Calculated properties

* Zr7N8 (P-1), dilute Br solute: r2SCAN heat of solution of Br on N's site 2.33 eV, heat of solution of Br on N's site at saturation 4.14 eV, change of volume by one atom of Br on N's site 12.1 Å³
* AlFe₃Si₂ (P4/mmm), (110) surface, ISPIN = 1: PBEsol work function 4.98 eV
* HO₇P₂Tl (P2₁/c), (100) surface: r2SCAN+rVV10 (remark: perhaps lowered by a distortion) surface energy 0.70 J/m2
* AlNY₃ (Pm3̄m), Fᵢ: PBEsol binding energy of one added F atom 3.81 eV, volume that one added F atom takes up 5.2 Å³, change of the cell's net moment with one F atom added 0.00 μB
* Dy₅Hg₂Sn (I4/mcm), (001) surface: r2SCAN work function 3.82 eV
* Ruddlesden-Popper Fe₂O₆Sr₃, V_O (q = 0): r2SCAN+U energy of a vacancy of the most electronegative element 4.16 eV, change of the net moment by a vacancy 0.00 μB
* Li5TaO5 (C2/m): HSE06 net magnetic moment 0.00 μB/atom
* MoN₄Sc₃ (P2/c): r2SCANh formation energy -1.80 eV/atom
* vaterite-type BGdO₃ (C2/c), (010) surface: r2SCAN ionization energy 6.24 eV
* CuGa₂Lu (Cmcm), (170) surface: r2SCAN work function 4.06 eV
* Be₃Se₄Zn (P4̄3m): a hybrid's calculation of manganese's light (HSE06 ΔSCF on r2SCAN+U's structure, scaled to measurement) energy of Mn²⁺'s emission 2.038 eV
* Mg8Hg7CdZn16S32 (P-42m): r2SCANh theoretical band gap 2.75 eV
* CdTe₂Zn (I4̄2d), V_Cd (q = 0): r2SCAN+rVV10 change of the net moment by a vacancy 0.00 μB
* CaCuSe₃Y (Cmcm): r2SCAN theoretical least direct gap 1.52 eV
* Heusler Au₂InYb: r2SCAN+rVV10 bulk modulus 93 GPa
* Hf₂Si₂Zr (P4/mbm), (221) surface: r2SCAN surface energy 2.16 J/m2